Relaxed structures from a DFT study of Pd on Ti's site in Pb2ZrTiO6 (R3m)

They can include metastable forms and reference structures, such as a clean host or a free molecule. Learned potentials proposed many of the starting structures, and made any amorphous part.

A periodic cell (O78Pb26PdTi12Zr13), relaxed in r2SCAN:
130
Lattice="11.4679 -3.3105 4.7477 8.6009 1.6552 -9.4954 2.867 8.2762 9.4954" pbc="T T T"
O 9.881 2.516 -7.611
Pd 8.559 1.663 -6.388
O 7.149 0.749 -5.293
O 12.901 0.778 -5.308
O 10.058 0.899 -5.306
O 15.756 0.871 -5.312
O 8.489 3.335 -5.292
Pb 11.358 3.267 -4.8
Zr 11.429 0.004 -3.875
Zr 17.153 0.013 -3.888
Zr 8.563 4.971 -3.875
O 12.898 -0.923 -2.871
O 15.6 -0.825 -2.895
O 5.733 1.767 -2.869
O 11.468 1.758 -2.86
O 17.2 1.758 -2.873
O 10.045 4.044 -2.866
O 12.743 4.148 -2.851
O 7.005 4.155 -2.862
O 18.618 -0.925 -2.85
Pb 8.615 1.666 -2.469
Pb 14.309 1.658 -2.438
Pb 11.431 6.639 -2.447
Ti 14.3 -1.65 -1.502
Ti 5.707 3.314 -1.504
Ti 11.438 3.317 -1.503
Ti 17.16 3.324 -1.503
O 2.744 0.002 -0.562
O 8.507 0.003 -0.566
O 14.247 0.012 -0.584
O 4.276 2.435 -0.562
O 10.012 2.444 -0.581
O 7.148 2.537 -0.565
O 12.876 2.527 -0.563
O 15.739 2.468 -0.574
O 18.612 2.542 -0.565
O 11.37 4.981 -0.558
O 17.117 4.977 -0.572
O 12.867 7.429 -0.576
O 10.031 7.52 -0.574
Pb 17.234 -0.02 -0.051
Pb 5.714 -0.002 -0.028
Pb 11.43 0.008 -0.033
Pb 8.54 4.953 -0.032
Pb 14.307 4.955 -0.029
Zr 14.312 1.647 0.877
Zr 2.846 1.672 0.859
Zr 8.563 1.659 0.869
Zr 11.422 6.599 0.862
Zr 17.16 6.624 0.883
O 11.443 -1.561 1.882
O 4.307 0.735 1.881
O 10.055 0.75 1.878
O 15.786 0.734 1.887
O 7.009 0.833 1.87
O 12.755 0.805 1.867
O 2.874 3.42 1.867
O 8.609 3.422 1.864
O 14.342 3.409 1.871
O 20.088 3.406 1.882
O 7.179 5.702 1.873
O 12.918 5.7 1.867
O 18.655 5.698 1.874
O 9.875 5.815 1.881
O 15.617 5.786 1.877
O 11.503 8.37 1.874
Pb 8.592 -1.653 2.299
Pb 14.326 -1.65 2.299
Pb 5.697 3.321 2.314
Pb 11.438 3.299 2.31
Pb 17.161 3.292 2.314
Pb 8.572 8.261 2.323
Pb 14.299 8.297 2.319
Ti 5.699 0.008 3.247
Ti 11.436 0.003 3.248
Ti 8.558 4.968 3.249
Ti 14.293 4.97 3.241
Ti 20.022 4.968 3.245
O 10.019 -0.87 4.179
O 12.879 -0.802 4.172
O 5.659 1.661 4.174
O 11.398 1.661 4.17
O 17.118 1.66 4.182
O 7.14 4.099 4.168
O 12.879 4.099 4.167
O 18.618 4.104 4.178
O 4.283 4.189 4.168
O 10.005 4.166 4.169
O 15.741 4.174 4.177
O 8.483 6.62 4.189
O 14.242 6.624 4.178
O 19.992 6.63 4.167
Pb 8.555 1.678 4.718
Pb 14.289 1.677 4.709
Pb 5.718 6.624 4.711
Pb 17.162 6.627 4.716
Pb 11.435 6.69 4.695
Zr 5.672 3.309 5.625
Zr 11.426 3.335 5.621
Zr 17.158 3.319 5.624
Zr 8.57 8.289 5.625
O 7.183 2.401 6.615
O 12.922 2.409 6.614
O 9.883 2.485 6.618
O 15.612 2.488 6.619
O 5.743 5.08 6.613
O 11.487 5.077 6.623
O 17.203 5.071 6.625
O 10.025 7.332 6.642
O 4.303 7.361 6.635
O 7.003 7.473 6.627
O 12.721 7.474 6.616
Pb 11.435 0.016 7.065
Pb 8.572 4.981 7.057
Pb 14.294 4.974 7.054
Ti 14.296 1.664 7.989
Ti 5.696 6.623 7.995
Ti 11.419 6.629 7.992
O 12.877 0.802 8.92
O 14.253 3.32 8.918
O 7.154 5.846 8.92
O 10.016 5.753 8.934
O 12.885 5.837 8.911
O 15.752 5.767 8.931
O 18.614 5.838 8.92
Pb 11.425 3.322 9.459
Zr 14.298 4.972 10.357
O 12.747 4.145 11.365
O 8.611 6.725 11.374
Pb 14.314 4.952 14.105

A periodic cell (O78Pb26PdTi12Zr13, charge +2), relaxed in r2SCAN:
130
Lattice="11.4679 -3.3105 4.7477 8.6009 1.6552 -9.4954 2.867 8.2762 9.4954" pbc="T T T"
O 10.017 2.316 -7.599
Pd 8.578 1.666 -6.384
O 9.935 0.653 -5.32
O 15.689 0.716 -5.308
O 12.823 0.943 -5.308
O 7.051 0.975 -5.3
O 8.747 3.332 -5.287
Pb 11.384 3.317 -4.808
Zr 11.452 0.013 -3.866
Zr 17.166 0.02 -3.882
Zr 8.574 4.97 -3.864
O 15.728 -0.989 -2.876
O 13.032 -0.721 -2.858
O 5.542 1.772 -2.873
O 11.274 1.776 -2.878
O 17.017 1.774 -2.877
O 7.127 3.972 -2.859
O 10.183 4.256 -2.855
O 18.767 -0.695 -2.835
O 12.869 3.972 -2.848
Pb 8.593 1.657 -2.459
Pb 11.425 6.618 -2.458
Pb 14.331 1.676 -2.432
Ti 14.315 -1.642 -1.493
Ti 5.719 3.319 -1.496
Ti 11.452 3.315 -1.497
Ti 17.177 3.325 -1.495
O 2.95 0.009 -0.559
O 8.713 0.005 -0.566
O 14.45 0.006 -0.559
O 7.076 2.372 -0.573
O 12.804 2.36 -0.566
O 18.548 2.378 -0.574
O 9.948 2.608 -0.572
O 15.671 2.622 -0.568
O 17.308 4.975 -0.56
O 9.957 7.35 -0.576
O 12.803 7.593 -0.558
O 4.21 2.602 -0.55
O 11.588 4.972 -0.539
Pb 5.731 -0.001 -0.037
Pb 11.448 0.028 -0.036
Pb 17.235 -0.037 -0.047
Pb 8.569 4.968 -0.038
Pb 14.331 4.969 -0.042
Zr 2.872 1.672 0.869
Zr 8.577 1.666 0.872
Zr 14.324 1.653 0.885
Zr 11.441 6.604 0.866
Zr 17.18 6.625 0.89
O 11.283 -1.552 1.88
O 7.143 0.65 1.878
O 12.872 0.656 1.883
O 4.445 0.917 1.893
O 10.17 0.928 1.88
O 15.904 0.92 1.894
O 2.688 3.419 1.88
O 8.413 3.423 1.868
O 14.149 3.428 1.864
O 19.89 3.412 1.875
O 9.982 5.642 1.876
O 15.729 5.627 1.878
O 7.288 5.879 1.894
O 13.036 5.901 1.897
O 18.776 5.878 1.886
O 11.275 8.381 1.879
Pb 14.331 -1.653 2.297
Pb 8.591 -1.61 2.291
Pb 5.74 3.322 2.312
Pb 11.442 3.309 2.316
Pb 17.198 3.306 2.308
Pb 8.582 8.289 2.31
Pb 14.31 8.262 2.318
Ti 5.704 0.007 3.255
Ti 11.455 0.008 3.254
Ti 8.57 4.983 3.257
Ti 14.309 4.964 3.252
Ti 20.043 4.984 3.261
O 12.803 -0.945 4.186
O 9.954 -0.714 4.181
O 5.863 1.658 4.189
O 11.575 1.662 4.181
O 17.318 1.656 4.192
O 4.216 4.037 4.18
O 9.942 4.02 4.168
O 15.681 4.015 4.169
O 12.827 4.246 4.184
O 7.087 4.254 4.189
O 18.556 4.259 4.19
O 8.702 6.632 4.188
O 14.459 6.62 4.19
O 20.204 6.623 4.193
Pb 8.574 1.683 4.713
Pb 14.312 1.673 4.711
Pb 5.715 6.627 4.718
Pb 17.179 6.633 4.713
Pb 11.468 6.71 4.703
Zr 5.692 3.313 5.633
Zr 11.44 3.334 5.63
Zr 17.176 3.32 5.631
Zr 8.573 8.282 5.632
O 9.992 2.326 6.629
O 15.726 2.317 6.625
O 7.307 2.584 6.629
O 13.028 2.572 6.63
O 5.564 5.083 6.621
O 11.293 5.082 6.625
O 17.014 5.085 6.614
O 7.135 7.294 6.634
O 12.87 7.28 6.628
O 4.433 7.548 6.633
O 10.172 7.546 6.631
Pb 14.315 4.99 7.049
Pb 11.46 0.028 7.071
Pb 8.574 4.981 7.059
Ti 14.32 1.666 7.996
Ti 5.701 6.625 8.008
Ti 11.438 6.625 7.998
O 12.822 0.952 8.939
O 14.454 3.319 8.926
O 7.079 5.696 8.932
O 12.806 5.674 8.92
O 18.541 5.691 8.928
O 9.946 5.922 8.939
O 15.682 5.92 8.927
Pb 11.455 3.318 9.468
Zr 14.312 4.978 10.364
O 12.873 3.962 11.37
O 8.431 6.727 11.38
Pb 14.341 4.969 14.102

A periodic cell (O78Pb26PdTi12Zr13, charge -4), relaxed in r2SCAN:
130
Lattice="11.4679 -3.3105 4.7477 8.6009 1.6552 -9.4954 2.867 8.2762 9.4954" pbc="T T T"
Pb 8.618 1.684 -9.453
O 10.021 2.515 -7.733
O 10.104 0.18 -5.365
O 12.869 0.84 -5.301
O 15.744 0.884 -5.319
O 8.078 3.68 -5.325
Pd 9.097 1.932 -5.234
Pb 11.387 3.3 -4.824
Zr 17.078 0.068 -3.907
Zr 11.471 -0.022 -3.835
Zr 8.608 5.007 -3.836
O 18.634 -0.853 -3.042
O 5.901 1.771 -2.875
O 11.598 1.781 -2.862
O 13.023 -0.837 -2.826
O 15.678 -0.826 -2.799
O 17.35 1.743 -2.775
O 10.125 4.091 -2.815
O 7.089 4.18 -2.779
O 12.844 4.215 -2.705
Pb 8.573 1.6 -2.535
Pb 14.256 1.619 -2.394
Pb 11.465 6.581 -2.42
Ti 14.375 -1.686 -1.463
Ti 5.78 3.329 -1.479
Ti 11.456 3.268 -1.494
Ti 17.225 3.32 -1.474
O 2.801 -0.008 -0.577
O 4.351 2.398 -0.64
O 10.089 2.397 -0.552
O 15.771 2.468 -0.559
O 16.989 5.028 -0.587
O 12.956 7.301 -0.591
O 10.036 7.44 -0.564
O 14.278 -0.003 -0.532
O 12.929 2.484 -0.543
O 7.187 2.561 -0.472
O 11.385 4.905 -0.499
O 8.504 -0.104 -0.414
O 18.613 2.801 -0.39
Pb 5.801 -0.024 -0.02
Pb 11.525 -0.034 -0.022
Pb 17.218 -0.02 -0.041
Pb 8.56 4.899 -0.001
Pb 14.424 4.905 -0.047
Zr 2.947 1.733 0.841
Zr 8.613 1.618 0.87
Zr 14.359 1.648 0.904
Zr 11.482 6.492 0.873
Zr 17.158 6.634 0.904
O 11.513 8.314 1.671
O 11.549 -1.558 1.884
O 4.4 0.745 1.856
O 10.161 0.785 1.89
O 12.821 0.806 1.892
O 15.86 0.773 1.925
O 7.073 0.873 1.92
O 3.009 3.431 1.908
O 8.756 3.393 1.858
O 14.371 3.412 1.869
O 20.164 3.465 1.89
O 7.215 5.615 1.93
O 15.69 5.735 1.938
O 18.669 5.679 1.854
O 9.931 5.831 1.99
O 13.003 5.812 2.032
Pb 13.959 8.432 2.142
Pb 9.102 8.557 2.236
Pb 8.551 -1.702 2.303
Pb 14.304 -1.655 2.309
Pb 5.78 3.301 2.322
Pb 17.192 3.315 2.33
Pb 11.394 3.208 2.35
Ti 5.653 0.005 3.257
Ti 11.458 -0.005 3.268
Ti 8.602 4.988 3.294
Ti 14.34 4.977 3.301
Ti 20.08 4.957 3.272
O 10.035 -0.828 4.164
O 12.953 -0.768 4.171
O 5.683 1.649 4.191
O 11.447 1.647 4.203
O 7.24 3.951 4.161
O 12.97 4.026 4.22
O 15.819 4.022 4.165
O 10.056 4.083 4.194
O 18.648 4.092 4.189
O 4.399 4.269 4.188
O 19.965 6.638 4.154
O 9.994 8.752 4.245
O 17.203 1.625 4.256
O 8.453 6.447 4.387
O 14.55 6.402 4.444
Pb 11.389 6.759 4.641
Pb 8.576 1.778 4.705
Pb 14.349 1.792 4.721
Pb 5.739 6.582 4.727
Pb 17.086 6.58 4.729
Zr 5.694 3.276 5.637
Zr 11.478 3.329 5.675
Zr 17.247 3.321 5.666
Zr 8.576 8.262 5.654
O 7.222 2.361 6.592
O 15.662 2.54 6.638
O 5.893 5.059 6.596
O 17.174 5.092 6.628
O 4.327 7.281 6.631
O 12.996 2.407 6.652
O 9.889 2.552 6.664
O 11.564 5.038 6.703
O 10.082 7.364 6.72
O 6.995 7.477 6.672
O 12.783 7.515 6.744
Pb 11.342 -0.386 6.925
Pb 14.343 4.913 7.078
Pb 8.568 4.963 7.069
Ti 14.313 1.627 8.016
Ti 5.729 6.627 8.004
Ti 11.471 6.598 8.025
O 13.001 0.73 8.99
O 14.272 3.304 8.95
O 10.049 5.69 8.95
O 12.931 5.821 8.975
O 15.779 5.764 8.951
O 18.626 5.85 9.021
O 7.189 5.881 8.964
Pb 11.409 3.318 9.458
Zr 14.318 4.944 10.394
O 12.768 4.177 11.413
O 8.73 6.737 11.373

A periodic cell (O78Pb26PdTi12Zr13, charge -3, atomic moments summing to 0.9 μB), relaxed in r2SCAN with forces of up to 0.12 eV/Å left:
130
Lattice="11.4679 -3.3105 4.7477 8.6009 1.6552 -9.4954 2.867 8.2762 9.4954" pbc="T T T"
Pb 8.632 1.68 -9.398
O 10.034 2.491 -7.627
O 10.126 0.201 -5.391
Pd 9.068 1.916 -5.401
O 12.889 0.81 -5.3
O 15.756 0.908 -5.322
O 8.08 3.677 -5.348
O 7.187 0.603 -5.181
Pb 11.476 3.347 -4.765
Zr 17.093 0.061 -3.909
Zr 11.49 -0.047 -3.841
Zr 8.597 5.017 -3.839
O 18.627 -0.865 -3.026
O 5.845 1.764 -2.853
O 11.538 1.755 -2.894
O 12.769 4.162 -2.858
O 13.015 -0.86 -2.811
O 15.668 -0.822 -2.81
O 17.361 1.749 -2.787
O 10.061 4.024 -2.85
O 7.041 4.193 -2.818
Pb 8.598 1.616 -2.458
Pb 14.272 1.606 -2.404
Pb 11.472 6.669 -2.428
Ti 14.385 -1.692 -1.462
Ti 5.767 3.324 -1.48
Ti 11.451 3.273 -1.506
Ti 17.216 3.326 -1.483
O 2.802 -0.001 -0.565
O 4.364 2.4 -0.591
O 10.075 2.387 -0.582
O 12.926 2.486 -0.591
O 15.781 2.461 -0.556
O 11.395 4.909 -0.558
O 17 5.03 -0.592
O 12.946 7.327 -0.587
O 10.033 7.444 -0.567
O 8.528 -0.044 -0.501
O 14.279 -0.009 -0.528
O 7.223 2.533 -0.545
O 18.64 2.803 -0.438
Pb 5.766 -0.004 -0.024
Pb 11.509 -0.03 -0.017
Pb 17.235 -0.036 -0.038
Pb 8.575 4.923 0.004
Pb 14.441 4.901 -0.033
Zr 8.613 1.627 0.885
Zr 14.356 1.638 0.899
Zr 2.916 1.719 0.874
Zr 11.495 6.486 0.861
Zr 17.176 6.633 0.902
O 11.497 8.287 1.697
O 4.389 0.719 1.848
O 14.364 3.409 1.848
O 11.576 -1.556 1.894
O 10.138 0.747 1.88
O 12.8 0.832 1.889
O 7.061 0.866 1.897
O 3.01 3.428 1.918
O 8.72 3.391 1.856
O 20.136 3.462 1.9
O 7.219 5.626 1.933
O 15.691 5.728 1.917
O 18.679 5.689 1.858
O 9.935 5.791 1.95
O 15.821 0.762 1.959
O 13.01 5.794 2.007
Pb 14.047 8.361 2.156
Pb 8.53 -1.683 2.311
Pb 14.331 -1.648 2.332
Pb 5.774 3.327 2.321
Pb 17.21 3.294 2.331
Pb 9.129 8.556 2.287
Pb 11.454 3.218 2.354
Ti 5.649 0.006 3.253
Ti 11.46 -0.014 3.27
Ti 8.624 4.996 3.289
Ti 14.359 4.958 3.294
Ti 20.077 4.963 3.274
O 10.036 -0.825 4.167
O 12.949 -0.762 4.196
O 11.424 1.649 4.194
O 5.617 1.662 4.173
O 7.233 3.977 4.172
O 12.957 4.023 4.202
O 15.812 4.008 4.161
O 10.059 4.088 4.185
O 18.644 4.098 4.193
O 4.375 4.243 4.192
O 19.954 6.646 4.153
O 17.219 1.617 4.263
O 8.512 6.491 4.347
O 14.543 6.403 4.409
Pb 8.612 1.768 4.703
Pb 14.359 1.757 4.731
Pb 5.73 6.62 4.731
Pb 17.125 6.575 4.733
Pb 11.431 6.757 4.669
Zr 5.73 3.303 5.628
Zr 11.486 3.332 5.67
Zr 17.253 3.316 5.671
Zr 8.59 8.261 5.664
O 7.199 2.336 6.601
O 12.987 2.394 6.647
O 15.664 2.536 6.643
O 9.879 2.558 6.637
O 5.865 5.047 6.627
O 17.171 5.086 6.63
O 4.323 7.271 6.628
O 11.556 5.034 6.707
O 10.059 7.332 6.724
O 6.989 7.471 6.66
O 12.769 7.478 6.688
Pb 11.308 -0.264 6.951
Pb 14.373 4.909 7.087
Pb 8.6 4.984 7.063
Ti 14.312 1.629 8.019
Ti 5.736 6.63 8.013
Ti 11.476 6.599 8.018
O 12.991 0.743 8.995
O 14.275 3.309 8.951
O 10.069 5.698 8.959
O 15.801 5.736 8.96
O 12.941 5.85 8.982
O 18.64 5.833 9.008
O 7.198 5.885 8.96
Pb 11.422 3.323 9.459
Zr 14.319 4.959 10.398
O 12.784 4.158 11.414
O 8.73 6.728 11.383

A periodic cell (O78Pb26PdTi12Zr13, charge -1, atomic moments summing to 1 μB), relaxed in r2SCAN:
130
Lattice="11.4679 -3.3105 4.7477 8.6009 1.6552 -9.4954 2.867 8.2762 9.4954" pbc="T T T"
O 10.123 2.259 -7.785
Pd 8.58 1.662 -6.36
O 9.998 0.691 -5.274
O 15.689 0.737 -5.294
O 12.836 0.913 -5.318
O 8.75 3.382 -5.294
O 6.841 0.926 -5.247
Pb 11.349 3.284 -4.8
Zr 11.446 0.002 -3.871
Zr 17.174 0.009 -3.882
Zr 8.577 4.962 -3.863
O 13.036 -0.75 -2.875
O 18.753 -0.732 -2.873
O 11.306 1.754 -2.857
O 17.053 1.759 -2.868
O 7.129 3.933 -2.882
O 12.85 3.958 -2.857
O 10.17 4.215 -2.866
O 15.736 -0.993 -2.843
O 5.503 1.739 -2.84
Pb 8.613 1.642 -2.451
Pb 14.317 1.663 -2.441
Pb 11.437 6.633 -2.439
Ti 14.295 -1.66 -1.486
Ti 5.727 3.322 -1.507
Ti 11.458 3.31 -1.496
Ti 17.178 3.298 -1.496
O 2.994 0.018 -0.625
O 8.676 -0.011 -0.568
O 14.402 -0.004 -0.562
O 7.087 2.377 -0.574
O 12.813 2.389 -0.559
O 18.56 2.417 -0.562
O 4.22 2.622 -0.586
O 9.949 2.577 -0.582
O 15.669 2.588 -0.581
O 11.563 4.971 -0.554
O 17.264 4.964 -0.565
O 9.941 7.348 -0.556
O 12.798 7.587 -0.543
Pb 17.259 -0.11 -0.064
Pb 5.756 -0.029 -0.032
Pb 11.465 0.001 -0.037
Pb 14.31 4.947 -0.028
Pb 8.56 4.962 -0.028
Zr 2.929 1.712 0.84
Zr 14.341 1.64 0.883
Zr 8.587 1.652 0.871
Zr 11.433 6.611 0.878
Zr 17.165 6.613 0.895
O 11.298 -1.559 1.872
O 7.147 0.65 1.879
O 12.858 0.667 1.874
O 4.461 0.879 1.864
O 10.167 0.897 1.874
O 15.907 0.911 1.894
O 2.701 3.41 1.902
O 8.431 3.396 1.872
O 14.177 3.399 1.867
O 19.904 3.398 1.896
O 9.963 5.635 1.881
O 15.72 5.618 1.896
O 7.256 5.814 1.89
O 13.009 5.84 1.892
O 18.75 5.835 1.875
O 11.292 8.326 1.922
Pb 14.341 -1.657 2.274
Pb 8.581 -1.646 2.302
Pb 5.759 3.339 2.319
Pb 11.45 3.303 2.31
Pb 17.161 3.314 2.309
Pb 14.252 8.353 2.306
Pb 8.606 8.322 2.358
Ti 5.706 0.002 3.25
Ti 11.452 0.002 3.249
Ti 8.577 4.977 3.258
Ti 14.304 4.977 3.253
Ti 20.038 4.968 3.266
O 12.82 -0.929 4.167
O 9.956 -0.744 4.171
O 5.832 1.651 4.173
O 11.547 1.651 4.182
O 17.328 1.654 4.181
O 9.951 4.035 4.171
O 15.673 4 4.175
O 4.218 4.054 4.184
O 7.087 4.209 4.189
O 12.825 4.206 4.179
O 18.544 4.239 4.191
O 8.642 6.592 4.204
O 14.424 6.58 4.221
O 20.127 6.621 4.182
Pb 11.534 -3.276 4.664
Pb 8.553 1.679 4.712
Pb 14.294 1.712 4.702
Pb 5.709 6.621 4.708
Pb 17.183 6.628 4.718
Pb 11.461 6.707 4.714
Zr 5.677 3.302 5.63
Zr 11.428 3.324 5.63
Zr 17.176 3.317 5.631
Zr 8.559 8.254 5.669
O 15.709 2.326 6.615
O 9.962 2.358 6.629
O 7.276 2.541 6.618
O 13.01 2.54 6.621
O 11.32 5.074 6.623
O 17.017 5.07 6.622
O 7.08 7.217 6.621
O 12.86 7.287 6.641
O 4.404 7.505 6.623
O 10.151 7.504 6.644
O 5.539 5.034 6.654
Pb 14.296 4.979 7.049
Pb 11.472 -0.013 7.073
Pb 8.557 4.925 7.062
Ti 14.312 1.661 8
Ti 5.717 6.621 8.001
Ti 11.433 6.6 8.005
O 12.823 0.96 8.95
O 14.421 3.319 8.92
O 7.075 5.692 8.944
O 12.789 5.675 8.939
O 9.939 5.883 8.932
O 15.629 5.917 8.913
O 18.433 5.644 8.985
Pb 11.436 3.291 9.468
Zr 14.299 4.963 10.37
O 12.848 3.967 11.378
O 8.484 6.714 11.376

A periodic cell (O78Pb26PdTi12Zr13, charge +1, atomic moments summing to 0.9 μB), relaxed in r2SCAN:
130
Lattice="11.4679 -3.3105 4.7477 8.6009 1.6552 -9.4954 2.867 8.2762 9.4954" pbc="T T T"
O 10.004 2.341 -7.605
Pd 8.58 1.664 -6.384
O 9.959 0.694 -5.307
O 15.702 0.738 -5.306
O 7.064 0.941 -5.298
O 12.839 0.919 -5.309
O 8.716 3.336 -5.291
Pb 11.376 3.306 -4.802
Zr 11.452 0.013 -3.868
Zr 17.167 0.021 -3.884
Zr 8.574 4.969 -3.866
O 15.718 -0.971 -2.878
O 13.019 -0.751 -2.862
O 5.569 1.767 -2.873
O 11.307 1.771 -2.869
O 17.05 1.769 -2.872
O 7.118 3.989 -2.861
O 12.858 3.989 -2.852
O 10.174 4.229 -2.864
O 18.748 -0.741 -2.849
Pb 8.594 1.651 -2.459
Pb 11.422 6.616 -2.453
Pb 14.33 1.676 -2.432
Ti 14.314 -1.644 -1.495
Ti 5.718 3.317 -1.5
Ti 11.455 3.312 -1.497
Ti 17.183 3.321 -1.496
O 2.927 0.007 -0.562
O 8.689 0.007 -0.571
O 14.426 0.008 -0.566
O 7.086 2.39 -0.574
O 12.816 2.386 -0.56
O 18.563 2.407 -0.568
O 4.218 2.581 -0.555
O 9.956 2.589 -0.575
O 15.681 2.602 -0.571
O 17.285 4.979 -0.567
O 9.966 7.37 -0.57
O 12.811 7.574 -0.563
O 11.56 4.976 -0.546
Pb 5.732 -0.007 -0.034
Pb 11.45 0.018 -0.034
Pb 17.236 -0.041 -0.047
Pb 8.567 4.966 -0.034
Pb 14.332 4.962 -0.039
Zr 14.326 1.65 0.885
Zr 2.875 1.67 0.869
Zr 8.58 1.664 0.871
Zr 11.445 6.602 0.865
Zr 17.184 6.624 0.889
O 11.308 -1.557 1.881
O 7.132 0.668 1.874
O 12.863 0.668 1.882
O 4.432 0.889 1.89
O 10.162 0.901 1.877
O 15.895 0.894 1.889
O 2.714 3.416 1.88
O 8.442 3.418 1.868
O 14.183 3.42 1.867
O 19.922 3.407 1.879
O 15.722 5.642 1.878
O 9.975 5.657 1.876
O 7.281 5.854 1.887
O 13.026 5.866 1.888
O 18.768 5.852 1.879
O 11.314 8.372 1.884
Pb 14.33 -1.659 2.298
Pb 8.592 -1.619 2.292
Pb 5.739 3.326 2.314
Pb 11.441 3.308 2.315
Pb 17.191 3.301 2.311
Pb 8.583 8.298 2.315
Pb 14.309 8.263 2.322
Ti 5.707 0.007 3.252
Ti 11.456 0.005 3.254
Ti 8.575 4.982 3.255
Ti 14.31 4.963 3.251
Ti 20.045 4.98 3.258
O 12.815 -0.934 4.184
O 9.965 -0.74 4.179
O 5.838 1.66 4.182
O 11.552 1.659 4.178
O 17.298 1.656 4.189
O 9.954 4.039 4.169
O 15.691 4.034 4.173
O 4.225 4.057 4.181
O 7.095 4.237 4.185
O 12.836 4.223 4.18
O 18.563 4.24 4.185
O 8.674 6.629 4.185
O 14.432 6.618 4.188
O 20.176 6.625 4.185
Pb 8.573 1.686 4.713
Pb 14.307 1.674 4.713
Pb 5.719 6.626 4.717
Pb 17.179 6.631 4.714
Pb 11.464 6.715 4.698
Zr 5.692 3.313 5.629
Zr 11.442 3.336 5.629
Zr 17.178 3.32 5.631
Zr 8.578 8.279 5.63
O 9.979 2.349 6.625
O 15.717 2.334 6.622
O 13.018 2.548 6.624
O 7.293 2.557 6.623
O 5.589 5.08 6.621
O 11.325 5.079 6.632
O 17.043 5.08 6.618
O 7.125 7.311 6.632
O 12.86 7.301 6.629
O 4.424 7.526 6.629
O 10.161 7.521 6.629
Pb 14.309 4.989 7.05
Pb 11.464 0.022 7.066
Pb 8.576 4.969 7.061
Ti 14.32 1.666 7.994
Ti 5.704 6.622 8.005
Ti 11.44 6.623 7.995
O 12.83 0.936 8.935
O 14.43 3.321 8.922
O 7.09 5.714 8.931
O 12.818 5.698 8.924
O 18.553 5.71 8.929
O 9.954 5.906 8.936
O 15.69 5.905 8.926
Pb 11.456 3.309 9.465
Zr 14.314 4.974 10.364
O 12.866 3.977 11.372
O 8.461 6.723 11.379
Pb 14.337 4.969 14.11

A periodic cell (O36Pb12PdTi5Zr6), relaxed in r2SCAN with forces of up to 0.35 eV/Å left:
60
Lattice="5.7339 -6.621 -4.7477 -2.867 8.2762 -4.7477 5.7339 6.621 4.7477" pbc="T T T"
O 4.226 2.451 -7.609
Pd 2.87 1.652 -6.383
O 5.743 -1.664 -5.307
O 4.319 0.803 -5.299
O 2.866 3.326 -5.293
O 1.428 5.796 -5.306
O 4.307 5.797 -5.307
O 7.179 5.81 -5.322
Pb 2.874 -1.55 -4.821
Pb 0.062 3.298 -4.804
Pb 5.667 3.27 -4.815
Zr 5.74 -0.007 -3.878
Zr 8.601 4.931 -3.897
Zr 2.867 4.956 -3.878
O 4.207 -0.868 -2.861
O 7.252 -0.868 -2.864
O 5.732 1.756 -2.878
O 1.35 4.079 -2.86
O 4.378 4.073 -2.863
O 7.081 4.088 -2.864
O 2.871 6.71 -2.877
O 8.6 6.708 -2.876
O 1.508 9.031 -2.88
O 4.216 9.047 -2.883
O 7.233 9.058 -2.858
Pb 2.883 1.669 -2.472
Pb 5.736 6.622 -2.451
Pb 5.747 -3.313 -2.431
Pb 8.615 1.655 -2.445
Pb 0.005 6.625 -2.437
Ti 2.87 -1.662 -1.509
Ti 8.608 -1.662 -1.504
Ti -0.001 3.307 -1.506
Ti 5.747 3.311 -1.521
Ti 2.867 8.283 -1.513
O 2.837 0.004 -0.575
O 8.617 0.001 -0.574
O 10.051 2.45 -0.567
O 1.418 2.457 -0.572
O 4.303 2.472 -0.562
O 7.161 2.465 -0.562
O 5.714 4.956 -0.573
O 1.447 7.44 -0.565
O 4.289 7.445 -0.575
O 2.864 9.939 -0.574
O 4.29 12.425 -0.566
O 7.161 7.414 -0.548
Pb 2.872 4.976 -0.053
Pb 5.747 -0.007 -0.045
Zr 2.89 1.664 0.843
Zr 5.735 6.624 0.848
Zr 8.589 1.683 0.853
O 2.857 3.417 1.863
O 8.593 3.412 1.884
O 4.226 5.745 1.875
O 7.233 5.728 1.881
O 5.721 8.37 1.871
O 4.378 10.702 1.883
Pb 5.754 3.354 2.293
Pb 5.738 6.628 4.599
